Computed values

With LDA, we obtain for a sheet of GeSb2Te4 [R3m] (1 layer) (remark: doubtful) an E<sub>vac</sub> − E<sub>VBM</sub> of 4.70 eV.
With GGA-PBE, we obtain for the point defect Ag<sub>Au</sub> in cubic AuLi<sub>3</sub> [Fm-3m, No. 225] (1 in 8) a substitutional energy of 1.01 eV.
With GGA-PBE, we obtain for the cubic ordered Si<sub>0.5</sub>Sn<sub>0.5</sub> (1 1 0) surface [F-43m, No. 216] (4.3 Å film, hydrogen-capped) a slab thickness between the outermost non-H nuclei of 2.096 Å and a minimum interatomic distance excluding H atoms of 2.596 Å.
Calculations on monoclinic CoNiGeSi [P2<sub>1</sub>/m, No. 11] with GGA-PBE yield an E<sub>f</sub> of -0.39 eV atom⁻¹.
Calculations on the monoclinic PtPdSi<sub>2</sub> (0 1 0) surface [P2<sub>1</sub>/m, No. 11] (5.4 Å film) with GGA-PBEsol yield a work function φ of 4.67 eV.
With LDA, we obtain for orthorhombic SiO<sub>2</sub> [C222<sub>1</sub>, No. 20] a unit-cell edge length a of 4.912 Å, a lattice parameter b of 8.848 Å, a c of 8.141 Å, a volumetric mass density of 2.256 g/cc, a nearest-neighbor distance averaged over all atoms of 1.607 Å and a smallest interatomic separation of 1.602 Å. Experiment gives SiO2 (C2221) a = 5.034, b = 8.755, c = 8.212 Å (diffraction, on the paper's own axes) and a density of 2.26 g/cm³ (α-tridymite, natural mineral).
With GGA-PBE, we obtain for the point defect N<sub>O</sub> (site 6 of 6) in monoclinic K<sub>3</sub>TaNb<sub>2</sub>O<sub>9</sub> [Cm, No. 8] (11.1% N) a calculated largest spacing between adjacent energy levels near the Fermi level of 0.876 eV and a calculated HOMO-LUMO gap of 0.000 eV.
With PET-OMat-S (machine-learned potential), we obtain for the bcc Au (1 1 1) surface (13.1 Å film) a surface formation energy of 0.91 J/m^2. Experiment gives Au (Fm-3m) a mean surface energy of 1.39 J/m² (at the melting point).
With HSE06@PBE, we obtain for monoclinic ordered Mg<sub>0.25</sub>Cd<sub>0.75</sub>O [Pm, No. 6] a calculated energy band gap of 1.40 eV.
Calculations on the point defect Hf<sub>Nb</sub> in tetragonal NbW<sub>2</sub>CrP<sub>2</sub> [P4mm, No. 99] (1 in 4) with GGA-PBE (remark: doubtful: the cell, or its vacuum, may be too small for this result) yield an average distance from the dopant site to its 14 nearest neighbors of 2.865 Å.
Calculations on a sheet of Ge2CO2 [I-4m2] (5 layers) with r2SCAN+D3(BJ) yield a nearest-neighbor distance averaged over all atoms of 1.830 Å, a vertical distance between the top and bottom atoms of 28.38 Å and an average layer-to-layer distance of 6.067 Å.
Calculations on monoclinic Ga<sub>3</sub>AlN<sub>2</sub>P<sub>2</sub> [Cm, No. 8] with GGA-PBE (remark: doubtful: it includes the strain energy of another functional's geometry) yield an E<sub>f</sub> of -0.33 eV atom⁻¹.